First-principles data

monoclinic AuBO$_{2}$ (Cc, no. 9)
functional: DFT-r2SCAN
density: 6.920 g/cm³
mean distance to the nearest neighbour: 1.537 Å
lattice constant c: 4.429 Å
β of the conventional cell: 93.39 °
mean distance from the Au site to its 2 nearest neighbours: 2.059 Å

tetragonal MgLaNO (P4/mmm, no. 123)
functional: DFT-HSE06
density: 5.272 g/cm³
mean distance to the nearest neighbour: 2.329 Å
lattice constant a: 3.615 Å
lattice constant c: 4.658 Å
mean distance from the La site to its 6 nearest neighbours: 2.480 Å

triclinic BaAg$_{2}$HfSe$_{3}$S (P1, no. 1)
functional: DFT-PBEsol
density: 6.308 g/cm³
mean distance to the nearest neighbour: 2.578 Å
lattice constant a: 6.418 Å
lattice constant b: 6.444 Å
lattice constant c: 6.650 Å
mean distance from Se to its 2 nearest neighbours: 2.546 Å

triclinic BaPtTe$_{6}$ (P$\bar{1}$, no. 2)
functional: DFT-HSE06
density: 5.277 g/cm³
mean distance to the nearest neighbour: 2.777 Å
lattice constant a: 6.305 Å
lattice constant b: 6.547 Å
lattice constant c: 8.890 Å
mean distance from the Te site to its first shell of neighbours: 2.724 Å

half-Heusler LaPtBi (F$\bar{4}$3m, no. 216)
functional: DFT-r2SCAN
density: 10.81 g/cm³
mean distance to the nearest neighbour: 3.003 Å
lattice constant a: 6.935 Å
mean distance from the La site to its 4 nearest neighbours: 3.003 Å
experiment: a = 6.83 Å

monoclinic Nb$_{8}$TaW$_{3}$ (C2/m, no. 12)
functional: DFT-PBEsol
density: 12.03 g/cm³
mean distance to the nearest neighbour: 2.775 Å
lattice constant a: 9.129 Å
lattice constant b: 9.146 Å
lattice constant c: 5.381 Å
β of the conventional cell: 115.0 °

orthorhombic FrCs$_{3}$Br$_{4}$Cl$_{4}$ (Amm2, no. 38)
functional: DFT-PBEsol
density: 3.702 g/cm³
mean distance to the nearest neighbour: 2.879 Å
lattice constant a: 6.745 Å
lattice constant b: 6.744 Å
lattice constant c: 21.36 Å
mean distance from Fr to its 5 nearest neighbours: 3.472 Å

orthorhombic Ga$_{3}$B$_{2}$As$_{4}$Sb (Imm2, no. 44)
functional: DFT-r2SCAN
density: 5.453 g/cm³
mean distance to the nearest neighbour: 2.313 Å
lattice constant a: 3.791 Å
lattice constant b: 3.807 Å
lattice constant c: 27.52 Å
mean distance from the B site to its 4 nearest neighbours: 2.228 Å

cubic NbCo$_{4}$Al (F$\bar{4}$3m, no. 216), +0.75% uniaxial strain along [001]
functional: DFT-r2SCAN
density: 8.270 g/cm³
mean distance to the nearest neighbour: 2.438 Å
shortest distance from Co to its first shell of neighbours: 2.295 Å
longest distance from Co to its first shell of neighbours: 2.355 Å
mean transverse strain: -0.257 %

orthorhombic Ca$_{2}$ZnAs$_{2}$ (Cmc2$_{1}$, no. 36)
functional: DFT-r2SCAN
density: 4.136 g/cm³
mean distance to the nearest neighbour: 2.698 Å
lattice constant a: 4.189 Å
lattice constant b: 15.89 Å
lattice constant c: 7.128 Å
mean distance from Zn to its 4 nearest neighbours: 2.582 Å

LuCuGe (P63mc)
functional: DFT-r2SCAN
density: 9.763 g/cm³
mean distance to the nearest neighbour: 2.588 Å
lattice constant a: 4.199 Å
lattice constant c: 6.932 Å
mean distance from the Ge site to its 10 nearest neighbours: 2.829 Å

Cu4SnSb (P4/mmm)
functional: DFT-r2SCAN
density: 8.581 g/cm³
mean distance to the nearest neighbour: 2.563 Å
lattice constant a: 3.524 Å
lattice constant c: 7.709 Å
mean distance from the Cu site to its 10 nearest neighbours: 2.757 Å

Ba2Cu2STeSe (Cm, no. 8)
functional: DFT-r2SCAN
density: 5.814 g/cm³
mean distance to the nearest neighbour: 2.625 Å
lattice constant a: 12.59 Å
lattice constant b: 4.278 Å
lattice constant c: 7.942 Å
β of the conventional cell: 121.2 °

tetragonal TiW (P4/nmm, no. 129)
functional: DFT-r2SCAN
density: 11.75 g/cm³
mean distance to the nearest neighbour: 2.728 Å
lattice constant a: 3.170 Å
lattice constant c: 6.516 Å
mean distance from the Ti site to its 14 nearest neighbours: 2.981 Å

CuIn3P2Se2 (P-4m2)
functional: DFT-r2SCAN
density: 5.179 g/cm³
mean distance to the nearest neighbour: 2.505 Å
lattice constant a: 4.158 Å
lattice constant c: 11.64 Å
mean distance from the In site to its 4 nearest neighbours: 2.576 Å

tetragonal BSi$_{2}$Sb (I$\bar{4}$2d, no. 122)
functional: DFT-r2SCAN
density: 4.230 g/cm³
mean distance to the nearest neighbour: 2.189 Å
lattice constant a: 5.344 Å
lattice constant c: 10.38 Å
mean distance from the Sb site to its 4 nearest neighbours: 2.593 Å

trigonal BaPBiO$_{6}$ (P312, no. 149)
functional: DFT-r2SCAN
density: 5.970 g/cm³
mean distance to the nearest neighbour: 1.881 Å
lattice constant a: 5.150 Å
lattice constant c: 5.731 Å
mean distance from the P site to its 6 nearest neighbours: 1.733 Å

hexagonal CaZnOTe (P6$_{3}$mc, no. 186)
functional: DFT-HSE06
density: 4.785 g/cm³
mean distance to the nearest neighbour: 2.201 Å
lattice constant a: 4.039 Å
lattice constant c: 12.23 Å
mean distance from the Te site to its 3 nearest neighbours: 2.614 Å

InAuCu2Sn8 (I4/mmm)
functional: DFT-r2SCAN
density: 7.689 g/cm³
mean distance to the nearest neighbour: 2.844 Å
lattice constant a: 6.568 Å
lattice constant c: 13.90 Å
mean distance from the In site to its 8 nearest neighbours: 3.050 Å

AgPd (P4/nmm), 2 + 2 superlattice
functional: DFT-r2SCAN
density: 11.13 g/cm³
mean distance to the nearest neighbour: 2.797 Å
lattice constant a: 2.826 Å
lattice constant c: 8.009 Å
mean distance from Ag to its 12 nearest neighbours: 2.849 Å
mean distance from Pd to its 12 nearest neighbours: 2.806 Å

tetragonal Ag$_{3}$BiTe$_{4}$ (I$\bar{4}$2m, no. 121)
functional: DFT-r2SCAN
density: 6.374 g/cm³
mean distance to the nearest neighbour: 2.782 Å
lattice constant a: 6.495 Å
lattice constant c: 12.88 Å
mean distance from the Te site to its 4 nearest neighbours: 2.807 Å

cubic Cs$_{3}$SeO$_{4}$F (P$\bar{4}$3m, no. 215)
functional: DFT-HSE06
density: 4.114 g/cm³
mean distance to the nearest neighbour: 2.267 Å
lattice constant a: 6.094 Å
mean distance from the Se site to its 4 nearest neighbours: 1.642 Å

Pb2Zn3S2Te3 (R3m)
functional: DFT-r2SCAN
density: 5.703 g/cm³
mean distance to the nearest neighbour: 2.582 Å
lattice constant a: 4.227 Å
lattice constant c: 59.69 Å
mean distance from the Pb site to its 4 nearest neighbours: 3.042 Å

trigonal TaV$_{3}$Zn$_{2}$C$_{2}$ (P3m1, no. 156)
functional: DFT-r2SCAN
density: 8.117 g/cm³
mean distance to the nearest neighbour: 2.206 Å
lattice constant a: 2.965 Å
lattice constant c: 13.12 Å
mean distance from the Zn site to its 12 nearest neighbours: 2.863 Å

LaInO3 (Imma)
functional: DFT-HSE06
density: 7.110 g/cm³
mean distance to the nearest neighbour: 2.189 Å
lattice constant a: 5.813 Å
lattice constant b: 8.377 Å
lattice constant c: 5.788 Å
mean distance from the In site to its 6 nearest neighbours: 2.161 Å

tetragonal HfPd$_{2}$Cu (P4/mmm, no. 123)
functional: DFT-r2SCAN
density: 12.29 g/cm³
mean distance to the nearest neighbour: 2.777 Å
lattice constant a: 3.988 Å
lattice constant c: 3.865 Å
mean distance from the Hf site to its 12 nearest neighbours: 2.791 Å

orthorhombic K$_{2}$CaCdBiSb (I2$_{1}$2$_{1}$2$_{1}$, no. 24)
functional: DFT-HSE06
density: 4.325 g/cm³
mean distance to the nearest neighbour: 3.284 Å
lattice constant a: 7.116 Å
lattice constant b: 7.120 Å
lattice constant c: 17.02 Å
mean distance from Sb to its 4 nearest neighbours: 3.068 Å

monoclinic W$_{2}$SnSe$_{4}$STe (Cm, no. 8)
functional: r2SCAN+rVV10
density: 7.482 g/cm³
mean distance to the nearest neighbour: 2.542 Å
lattice constant a: 17.88 Å
lattice constant b: 3.449 Å
lattice constant c: 7.350 Å
β of the conventional cell: 109.6 °

Au3TaTe4 (P-43m)
functional: DFT-r2SCAN
density: 8.569 g/cm³
mean distance to the nearest neighbour: 2.716 Å
lattice constant a: 6.287 Å
mean distance from the Au site to its 4 nearest neighbours: 2.720 Å

orthorhombic Ca$_{2}$Mg$_{2}$AsSe$_{2}$Cl (Imm2, no. 44)
functional: DFT-HSE06
density: 3.480 g/cm³
mean distance to the nearest neighbour: 2.732 Å
lattice constant a: 5.600 Å
lattice constant b: 5.800 Å
lattice constant c: 11.67 Å
mean distance from Ca to its 6 nearest neighbours: 2.895 Å

rhombohedral BaVF$_{6}$ (R$\bar{3}$m, no. 166)
functional: DFT-r2SCAN
density: 4.465 g/cm³
mean distance to the nearest neighbour: 1.961 Å
lattice constant a: 7.402 Å
lattice constant c: 7.108 Å
mean distance from the V site to its 6 nearest neighbours: 1.844 Å

tetragonal MgYZn$_{2}$Ga (I$\bar{4}$m2, no. 119)
functional: DFT-r2SCAN
density: 5.444 g/cm³
mean distance to the nearest neighbour: 2.628 Å
lattice constant a: 4.160 Å
lattice constant c: 11.06 Å
mean distance from the Ga site to its 8 nearest neighbours: 2.776 Å